Simulation summary

crystal, space group, case, functional, remark, result, observed
ordered Mg₀.₅Zn₀.₅O, #156, (0001) in-plane biaxial strain of -1%, SCAN, -, atomic volume 11.6 A^3/atom, -
Be₂Cd₃SeS₄, #8, -, PET-MAD-S 1.6 (machine-learned potential), -, ΔH_f -0.90 eV per atom, -
ordered InP₀.₄As₀.₄Sb₀.₂, #119, -, r2SCAN, -, atomic volume 28.6 A^3/atom, -
post-perovskite magnesium metagermanate, #63, uniaxial strain ∥ [010]: +2.25%, PBEsol, without LO-TO splitting, top zone-centre optical mode 724 cm^-1, "unstrained MgGeO3 (R-3): highest zone-centre phonon 722 cm⁻¹ (powder, Raman and infrared spectroscopy)"
Cu2Sc2S3Te, C2, -, PBEsol, -, electron effective mass 0.56 m₀, -
Ga₂AlAs₂Sb₅, #160, -, PBEsol, -, lowest zone-centre optic mode frequency (negative when imaginary) 33.22 cm^-1, -
Y₂CoPtB, #123, -, PBEsol, -, c33 309.7 GPa; c44 18.82 GPa; ν_VRH 0.340; longitudinal sound velocity v_l (polycrystalline) 4.542 km s⁻¹; polycrystalline shear wave velocity 2.238 km s⁻¹; θ_D from elastic constants 285.9 K, -
InAlSe₃, #155, -, PET-OMAD-S (machine-learned potential), without LO-TO splitting, top zone-centre optical mode 295 cm^-1, -
Ca₂Os₂Ge₂C, #12, -, r2SCAN, -, atomic volume 18.2 A^3/atom, -
chalcopyrite silver aluminium diselenide, #122, uniaxial strain ∥ [100]: +1%, PBEsol, -, energy relative to the unstrained structure 0.266 meV/atom; uniaxial stress (tension positive) 0.357 GPa, -
WRe₂S₅Te, #156, -, r²SCAN+rVV10, -, DOS within ~0.2 eV of E_F 0.407 states/eV per atom; spin polarization near E_F 23.44 %; max. atomic spin moment m_s 0.773 μ_B, -
GaPTe₂Se₂, #1, -, r2SCAN, doubtful, hole effective mass (harmonic mean over directions) 0.688 m₀, -
W₅TiN₆, #187, -, HSE06, -, atomic volume 9.9 A^3/atom, -
MgSnZn₂Te₄, #82, -, PBEsol, -, electron effective mass 0.42 m₀, -
Ge2SSe2Te, P3m1, -, HSE06, -, DOS within ~0.2 eV of E_F 0.259 states/eV per atom, -
rhombohedral Se, R-3, at 6 GPa, LDA, -, lowest zone-centre optic mode frequency (negative when imaginary) 108.1 cm^-1, -
Ba2CaTe3, P-3m1, -, PBEsol, -, θ_D from elastic constants 192.0 K, -
La₅Ag, #123, -, HSE12s, -, DOS within ~0.2 eV of E_F 1.450 states/eV per atom, -
CaAuGaAl₂, #107, -, vdW-DF, -, ΔH_f -0.59 eV per atom, -
Ca₂MoO₅, #5, pressurized to 6 GPa, HSE06, -, lattice parameter a 10.20 Å; unit-cell parameter b 4.221 Å; unit cell dimension c 6.346 Å; mass per unit volume 3.769 g/cm3; mean nearest-neighbour distance 1.924 Å; min. Ca–1NN distance 2.216 Å, -
RbTlGeCl₅Br, #44, -, r2SCAN, -, ΔH_f -1.33 eV per atom, -
Ga₃AlN₃Sb, #8, (001) in-plane biaxial strain of +2.4%, r2SCAN, -, atomic volume 14.8 A^3/atom, -
Zr3S3Se2Te, Cm, +0.75% biaxial strain in the (001) plane, r²SCAN+D3(BJ)-ATM, -, atomic volume 26.0 A^3/atom, -
MoTiSe4, P-6m2, -, r²SCAN+rVV10, -, atomic volume 21.4 A^3/atom, -